[r2SCAN] Zr2CN (P4/mmm): density of states within about 0.2 eV of the Fermi level = 0.236 states/eV per atom, mean Fermi velocity = 8.564 10⁵ m/s
[PBE] L10 NiFe (P4/mmm): density of states within about 0.2 eV of the Fermi level = 0.632 states/eV per atom, mean Fermi velocity = 4.527 10⁵ m/s, spin polarisation near the Fermi level = -46.93 %, largest spin moment on one atom = 2.652 μB; vs observed: NiFe (alloy, Fm-3m): ordered moment = 2.6 μB (for Fe, neutron diffuse scattering)
[LDA] OsCo (Pm-3m), on the lattice of FeCo: density of states within about 0.2 eV of the Fermi level = 1.637 states/eV per atom, mean Fermi velocity = 3.079 10⁵ m/s, spin polarisation near the Fermi level = -43.66 %, largest spin moment on one atom = 0.780 μB
[PBE] tetragonal BiNbO₆Sr₂ (P4/mmm), same cell size and shape as Ba₂BiNbO₆: density of states within about 0.2 eV of the Fermi level = 0.117 states/eV per atom